Calculated properties

C₁₀H₁₀Cl₄N₂Pt [C2/m, monoclinic] / HSE06+D3(BJ) / theoretical Eg^dir: 2.000 eV
Al₂STe₂ [Imm2, orthorhombic] / HSE / theoretical Eg^dir: 3.450 eV / mh* (harmonic average over directions): 0.579 m_0
C4H5N3O5 [P-1], at 1 GPa / HISS / theoretical Eg^dir: 4.023 eV
Al5PSb4 [R3m], +1.5% biaxial strain in the (0001) plane / HSE12 / theoretical Eg^dir: 1.096 eV
NaCa₂GaO₄ [I4̄2m, tetragonal] / HSE12 / theoretical Eg^dir: 5.326 eV
Cd2InSbO6 [R3] / GGA-PBEsol / theoretical Eg^dir: 0.677 eV
Cd4Zn4Se7Te [P3m1], +6.75% shear strain between [11-20] and [0001] / HSE / theoretical Eg^dir: 0.728 eV / strain energy Es: 6.259 meV atom⁻¹ / tangential stress: 1.095 GPa
Al3GaSe6 [Cm], -1.5% biaxial strain in the (001) plane / HSEsol / theoretical Eg^dir: 2.753 eV
Bi₂OS₂ [P4/nmm, tetragonal], at 2 GPa / DFT-LDA / theoretical Eg^dir: 0.771 eV [experiment: Bi2OS2 (P4/nmm): optical gap = 0.99 eV (from a Tauc plot that assumes a direct transition, at an unstated temperature, by diffuse reflectance, on a powder)]
Tl2BaCd2Se4 [C2/m], on the lattice of Cs2BaCd2Se4 / vdW-DF-cx / theoretical Eg^dir: 1.668 eV
GaNBr [C2/m, monoclinic] / optB86b-vdW / theoretical Eg^dir: 2.498 eV
HfZrPt₂AlBi [I4̄, tetragonal], +2% uniaxial strain along [001], other dimensions held / r²SCAN / theoretical Eg^dir: 1.000 eV
Zr4Au4AlGa3 [P-43m] / WC / theoretical Eg^dir: 0.565 eV
Ca2GeS4 [P21/m], -2.4% uniaxial strain along [001] / revPBE0 / theoretical Eg^dir: 4.148 eV
C₇H₇NO₃S [P1̄, triclinic], at 6 GPa / SCAN+rVV10 / theoretical Eg^dir: 1.732 eV
C₆H₁₆O₄P₂ [P1̄, triclinic], at 4 GPa / HSE06+D3 / theoretical Eg^dir: 5.396 eV